Calculated properties

We ran DFT (r2SCAN) on Mg2STe (space group I-42d) (remark: doubtful: it includes the strain energy of another functional's geometry) and found that its ΔE_f is -1.33 eV atom⁻¹. We ran PET-MAD-S 1.6 (machine-learned potential) on a (0001)-oriented surface of Rh (space group No. 166) (19.6 Å film) and found that its surface energy is 2.21 J/m². When a (100)-oriented surface of ZnCdMg2O4 (space group No. 121) (9.4 Å film) is calculated with DFT (r2SCAN), the mean NN distance is 1.945 angstrom, the vertical distance between the film's topmost and bottommost nuclei is 9.065 angstrom and the separation of the closest pair of atoms is 1.854 angstrom. We ran DFT (r2SCAN) on PtNa2Se2 (space group No. 36) and found that its G_Hill is 15.23 GPa, its Hill-averaged Young's modulus is 40.24 GPa, its isotropic Poisson ratio (VRH) is 0.321, its polycrystalline longitudinal sound velocity is 3.139 km s⁻¹, its transverse elastic wave velocity in the polycrystal is 1.611 km s⁻¹ and its Debye temperature from elastic wave velocities is 190.0 K. We ran PET-OMAD-S (machine-learned potential) on NbTaIn2N4 (space group No. 187) and found that its G_Hill is 143.8 GPa, its Hill-averaged Young's modulus is 362.9 GPa, its elastic tensor component C11 is 462.7 GPa, its elastic tensor component C12 is 161.0 GPa, its elastic tensor component C13 is 147.7 GPa and its elastic tensor component C33 is 450.1 GPa. We ran MACE-MPA-0 (machine-learned potential) on a (100)-oriented surface of SnInRh2 (space group No. 139) (8.7 Å film) (remark: doubtful) and found that its surface energy is 0.65 J/m². When Hg replacing Ga in GaMg3 (space group No. 59) (1 in 8) is calculated with hybrid DFT (HSE06), the density of states within about 0.4 eV of the Fermi energy is 0.332 states/eV per atom. When Mn4Sc4SiGe3 (space group No. 6) is calculated with MACE-MPA-0 (machine-learned potential) (remark: not the ground state), the ΔE_f is -0.60 eV atom⁻¹. When a (110)-oriented surface of ZnIrCrTi (space group No. 216) (8.5 Å film) is calculated with DFT (r2SCAN) (remark: doubtful), the density of states within about 0.2 eV of the Fermi energy is 0.619 states/eV per atom, the near-E_F spin polarization is 4.42 % and the largest on-site spin moment is 3.602 μB. When Co substituting for Cu (site 1 of 2) in Cu2SbTe3 (space group Cc) (1 in 12) is calculated with SOGGA11, the density of states within about 0.4 eV of the Fermi energy is 0.488 states/eV per atom. When a sheet of AuAsTe (space group No. 29) (1 layer) is calculated with v2-sregTM, the calculated direct band gap is 0.849 eV. When a neutral Ti vacancy (site 1 of 2) in Ti2Mn2Rh2GaAl (space group P-4m2) (32-atom cell) is calculated with DFT (r2SCAN) (remark: doubtful: the cells may be in different spin or electronic states, so their differences needn't come from the stated change), the density of states within about 0.4 eV of the Fermi energy is 0.389 states/eV per atom, the near-E_F spin polarization is 63.11 %, the total spin magnetic moment of the cell is 12 μB and the largest on-site spin moment is 3.833 μB. We ran DFT (r2SCAN) on vanadium replacing Zr in Cu4NiZr (space group No. 216) (12.5% V) and found that its density of states within about 0.4 eV of the Fermi energy is 0.487 states/eV per atom. We ran DFT (r2SCAN) on Cr3Si-type PtV3 and found that its mean atomic volume is 13.7 Å^3/atom. When PtV3 (Pm-3n) is measured, the volume is 13.95 Å³/atom (diffraction). When a (001)-oriented surface of Al6Ag5 (space group No. 12) (13.3 Å film) is calculated with HISS, the work function is 4.48 eV. We ran DFT (PBEsol) on a (101)-oriented surface of ZnAg4Au5 (space group No. 123) (11.4 Å film) and found that its surface energy is 1.23 J/m². We ran DFT (r2SCAN) on the (010) surface of CdZnSeTe (space group Cc) (17.2 Å film) and found that its CBM depth below vacuum is 3.97 eV. We ran DFT-LDA on CuAgCo2 (space group No. 139) and found that its magnetization M is 0.84 Bohr magnetons per atom. We ran r²SCAN+rVV10 on a neutral H interstitial defect in InCaCl3 (space group No. 63) (30-atom cell) and found that its total spin magnetic moment of the cell is 1 μB and its largest on-site spin moment is 0.173 μB. When Al4Co4Ni4Cu3Ag (space group Immm) is calculated with MACE-MPA-0 (machine-learned potential), the mean atomic volume is 12.0 Å^3/atom. When CoFeTaTi (space group No. 216) is calculated with MACE-MPA-0 (machine-learned potential) (remark: without LO-TO splitting), the highest optical phonon frequency at Γ is 234 1/cm. We ran r²SCAN+SOC on IrAl2 (space group P-62m) and found that its density of states within about 0.2 eV of the Fermi energy is 0.229 states/eV per atom. We ran HISS+SOC on a (100)-oriented surface of KGeNO (space group No. 29) (11.5 Å film) and found that its calculated direct band gap is 4.407 eV. When the (010) surface of In3Ga2As3Sb2 (space group Imm2) (8.7 Å film) is calculated with DFT (r2SCAN), the surface energy is 0.51 J/m².